Computed values

Q: What does r²SCAN+rVV10 give for monoclinic CHN5O3 (Cc) (ε_[001] = -2.4%, uniaxial)?
A: The V/N is 10.5 Å3/atom.
When unstrained CHN5O3 (Cc) is measured, the volume is 11.22 Å³/atom (173 K, diffraction).

Task: estimate the DFT-PBEsol result for rhombohedral N5 V1 Zr4 (R-3m).
Answer: V/N 11.1 Å3/atom

Task: estimate the PET-OMAD-S (machine-learned potential) result for rhombohedral Be1 Pb3 S1 Te3 (R3m).
Answer: V/N 33.3 Å3/atom

Task: estimate the DFT-r2SCAN result for tetragonal Al2 Ru1 (I4/mmm) (ε_[001] = +1%, uniaxial).
Answer: V/N 13.8 Å3/atom

Task: estimate the DFT-r2SCAN result for hexagonal Fe3 Sn1 (P6_3/mmc) (+1% (10-10) biaxial strain).
Answer: V/N 14.3 Å3/atom
Experiment gives unstrained Fe3 Sn1 (P63/mmc) a volume of 13.98 Å³/atom (diffraction).

Q: What does DFT-r2SCAN give for Ag2SiSe3 (Cc) (at 6 GPa)?
A: The V/N is 21.0 Å3/atom.

Q: What does DFT (LDA) give for trigonal Ca2 F2 Te1 (P-3m1) (-0.5% (11-20) biaxial strain)?
A: The V/N is 19.5 Å3/atom.

Task: estimate the DFT-PBEsol result for Ge5Se5S (Cm).
Answer: V/N 21.6 Å3/atom

Task: estimate the DFT-r2SCAN result for tetragonal Mg1 Pb1 Se3 Sn1 (I4mm).
Answer: V/N 26.5 Å3/atom

Q: What does DFT-PBEsol give for tetragonal Cu1 F1 Se1 Sr1 (P4/nmm) (+0.75% (001) biaxial strain)?
A: The V/N is 17.8 Å3/atom.
Experimentally, unstrained Cu1 F1 Se1 Sr1 (P4/nmm) has a volume of 18.25 Å³/atom (diffraction).

Q: What does MACE-MPA-0 (machine-learned potential) give for orthorhombic Mn5 Os1 (Amm2)?
A: The V/N is 11.6 Å3/atom.

Q: What does MACE-MPA-0+D3(BJ) (machine-learned potential) give for monoclinic Al3 Ga2 P5 (Cm)?
A: The V/N is 20.2 Å3/atom.